Computed values

| Compound | Symmetry | System | Method | Remark | Result | expt. |
|---|---|---|---|---|---|---|
| SnHgSeTe | R3m, No. 160 | - | PBE+D3(BJ) | - | formation energy -0.09 eV/atom | - |
| Cs$_2$SnPbCl$_3$Br$_3$ | Pm, No. 6 | - | PET-MAD-S 1.6 (machine-learned potential) | - | highest zone-centre vibration of the computed cell 232.7 cm⁻¹; energy of mixing from Cs2Pb2Cl3Br3 and Cs2Sn2Cl3Br3 in the Amm2 structure 2.623 meV/atom | - |
| CuPt-ordered GaP$_{0.5}$As$_{0.5}$(11$\bar{2}$0) | R3m, No. 160 | film thickness 7.8 Å | HSE06@PBE | - | electron affinity 3.79 eV | - |
| ordered In$_{0.5}$Ga$_{0.5}$Se | - | atomically thin sheet | DFT (PBEsol) | - | electron affinity 4.20 eV | - |
| B$_6$P$_5$N | Cm, No. 8 | mercury atom occupying a boron lattice site (site 4 of 4), 1/24 substitution | r2SCAN meta-GGA | - | net spin moment of the cell 0.924 μB; largest spin moment on one atom 0.173 μB | - |
| Hg3SeTe2 | P3m1 | (11-20) surface, 6.8 Å film | DFT (PBEsol) | - | ionization potential 5.01 eV | - |
| MgZnO2 | P3m1 | (11-20) surface, 4.9 Å film | PBE+D3 | - | calculated band gap 2.30 eV | MgZnO2 (alloy, P63mc): band gap = 4.5 eV (film) |
| tungsten disulfide | - | chlorine atom occupying a sulfur lattice site in a sheet, -2% in-plane biaxial strain, 1 in 24 substituted | DFT (PBE) | - | substitution energy 1.66 eV | - |
| NaZnH3 | Pm-3m | Cd substituting for Na, 1 in 8 | DFT (PBE) | doubtful: it includes the strain energy of another functional's geometry | substitution energy 2.73 eV | - |
| Ga$_3$AlAs$_3$Sb | Amm2, No. 38 | lead atom occupying an aluminum lattice site, 1/4 substitution | DFT-LDA | - | calculated gap between filled and empty levels 0.000 eV | - |
| orthorhombic germanium monosulfide | - | atomically thin sheet, layer number N = 1 | DFT-LDA | - | hole mass (harmonic mean over directions) 0.318 m_e | - |
| NiNbO$_4$(001) | P2/c, No. 13 | film thickness 9.9 Å | HSE06 hybrid DFT | - | calculated band gap 1.89 eV | - |
| iron(II) iodide | P$\bar{3}$m1, No. 164 | neutral iron monovacancy, 27-atom simulation cell | r2SCAN meta-GGA | - | density of states within about 0.4 eV of the Fermi level 0.480 states/eV per atom; spin polarisation near the Fermi level -94.40 %; net spin moment of the cell 34 μB; largest spin moment on one atom 3.682 μB | - |
| TiIrO4 | Cmmm | - | SevenNet-0 (machine-learned potential) | without LO-TO splitting | highest zone-center phonon 712 cm-1 | - |
| Na$_4$SiGeS$_4$O$_2$ | Cm, No. 8 | - | PBEsol+D3(BJ) | - | hole mass (harmonic mean over directions) 1.766 m_e | - |
| Al2PAs | R-3m | (11-20) surface, 5.5 Å film | r2SCAN meta-GGA | doubtful: it includes the strain energy of another functional's geometry | surface energy 1.06 J/m2 | - |